First-principles data

GeSi5 in P3m1, under biaxial strain of +1.5% in the (0001) plane / PBEsol / min. optical phonon freq. at Γ (imag. as negative): 81.56 1/cm
MnCaF2I2 in R-3m / PBE / calculated bandgap energy: 1.7 eV
α-Pb3SO6 / HSE06@PBE / calculated lowest direct band-gap energy E_dir: 3.839 eV
BaSrHfTiO6 in Pmmm / PBEsol / CBM effective mass: 0.61 m_0
zinc-blende SiGe in F-43m, +0.75% biaxial strain in the (001) plane / PBE0@PBE / calculated lowest direct band-gap energy E_dir: 2.997 eV
SnMgO2 in P4mm, at 8 GPa / PET-OMAD-S+D3(BJ) (machine-learned potential) / cell volume per atom: 13 Å^3/atom
BaMnPb2 intermetallic in I4/mmm / PET-OMat-S (machine-learned potential) / B0: 25 GPa
CdSeMoO6, 2D sheet / PBEsol / calculated lowest direct band-gap energy E_dir: 3.456 eV
IrPt2 intermetallic in Immm, under biaxial strain of +2% in the (001) plane / revTPSS / average Fermi velocity: 3.474 10⁵ m/s
ordered Cd0.5Zn0.5Te in P-4m2, under biaxial strain of +2.4% in the (110) plane / PBE+D3(BJ) / CBM effective mass: 0.07 m_0
K2MgH4 (potassium magnesium hydride) in I4/mmm, under biaxial strain of +3.6% in the (001) plane / PBEsol / cell parameter a: 4.135 Å / c: 13.18 Å / calculated density: 1.570 g/cm3 / ⟨dNN⟩: 2.218 Å / shortest H nearest-neighbour distance: 1.972 Å / longest H bond length in the first coordination shell: 2.068 Å; vs measured: unstrained K2MgH4 (I4/mmm): a = 4.036, c = 13.592 Å (diffraction)
VCo2PdSi2 (vanadium cobalt palladium silicide) in P21/m / SevenNet-l3i5 (machine-learned potential) / polycrystalline shear modulus in the Voigt-Reuss-Hill approximation: 59.50 GPa / Hill-averaged Young's modulus: 161.6 GPa / VRH Poisson's ratio: 0.358 / speed of sound (longitudinal, polycrystalline): 6.039 km s⁻¹ / transverse wave speed cT in a polycrystalline solid: 2.838 km s⁻¹ / Debye temperature from elastic wave velocities: 410.7 K
ordered ZrSi0.25Ge0.75 in Pmm2 / PBEsol / calculated density: 6.151 g/cm3 / ⟨dNN⟩: 2.742 Å / cell parameter a: 3.746 Å / b-axis lattice constant: 6.809 Å / c: 6.466 Å / average of the 10 shortest interatomic distances from the Zr site: 3.074 Å
Ir4Cd intermetallic in R-3m / PBEsol / cell volume per atom: 15 Å^3/atom
strontium metagermanate in R32 / r2SCAN / cell volume per atom: 13 Å^3/atom; vs measured: SrGeO3 (C2/c): volume 15.91 Å³/atom (293 K, diffraction)
CoNi2Cu intermetallic in I-4m2 / LDA (remark: doubtful: it includes the strain energy of another functional's geometry) / ΔHf: 0.1 eV per atom
CrTi2HfN4 (chromium titanium hafnium nitride) in P2/m / LDA / shortest Cr nearest-neighbour distance: 2.099 Å / longest Cr bond length in the first coordination shell: 2.107 Å
B1 zinc monoxide / HSE06@PBE / calculated bandgap energy: 2.6 eV; vs measured: ZnO (phase not stated): band gap 3.37 eV (intrinsic ZnO)
KGeI2Br in P4/mmm / AM05 / B0: 22 GPa
AuZn2 intermetallic in I4/mmm / PBEsol / cell parameter a: 3.301 Å / c: 8.244 Å / calculated density: 12.12 g/cm3 / ⟨dNN⟩: 2.699 Å / shortest Au nearest-neighbour distance: 2.719 Å / longest Au bond length in the first coordination shell: 2.728 Å
NbMo2CrN4 (niobium molybdenum chromium nitride) in P2/m, under biaxial strain of +3% in the (100) plane / PBE / density of states within about 0.2 eV of the Fermi energy: 0.444 states/eV per atom / near-EF spin polarization: -2.90 % / highest spin magnetic moment among all atomic sites: 1.523 μB / strain-induced change in total energy: 29.27 meV per atom / average in-plane normal stress (+ tensile, − compressive): 16.98 GPa
Ti4MoN5 (titanium molybdenum nitride) in R-3m / PBE / cell parameter a: 2.996 Å / c: 37.39 Å / calculated density: 6.125 g/cm3 / ⟨dNN⟩: 2.122 Å / shortest Ti nearest-neighbour distance: 2.106 Å / longest Ti bond length in the first coordination shell: 2.129 Å
Ga2SeS in P-6m2 / PBE+D3(BJ) / ⟨dNN⟩: 2.417 Å / cell parameter a: 3.696 Å / average of the 4 shortest interatomic distances from the Ga site: 2.429 Å
K2NiF4-type MnSr2O4 / LAK / net magnetic moment μ: 0.0 Bohr magnetons per atom
SnGeSeTe in Pmn21, +1% axial strain in the [001] direction / rev-vdW-DF2 / cell parameter a: 4.186 Å / b-axis lattice constant: 11.79 Å / c: 4.516 Å / calculated density: 5.929 g/cm3 / ⟨dNN⟩: 2.766 Å / shortest Sn nearest-neighbour distance: 2.762 Å
ordered PbS0.5Se0.5 in R-3m, -1.5% axial strain in the [1-100] direction / HSE06 / calculated bandgap energy: 0.8 eV; vs measured: unstrained PbS0.5Se0.5 (alloy, Fm-3m): band gap 0.33 eV (300 K)
Ga4InAlP4As2 in Cm, under biaxial strain of -1% in the (100) plane / GFN1-xTB (tight binding) / cell volume per atom: 23 Å^3/atom
ordered Ta0.5Nb0.5N in Imm2 / TPSS / density of states within about 0.4 eV of the Fermi energy: 0.082 states/eV per atom
Li2O in Fm-3m, at 4.5 GPa / GW (G₀W₀@PBEsol) / calculated bandgap energy: 7.5 eV; vs measured: Li2O (Fm-3m) at ambient pressure: optical gap 6.6 eV (optical absorption)
TaHfSiGe in Pmn21 / PET-OMat-S (machine-learned potential) / ΔHf: -0.3 eV per atom
Sn3Ge4Te7 in C2/m, under biaxial strain of -3% in the (010) plane / r2SCAN / cell volume per atom: 28 Å^3/atom
KSrNb2O6 (potassium strontium niobium oxide) in P4/mmm / MACE-MPA-0 (machine-learned potential) / B0: 162 GPa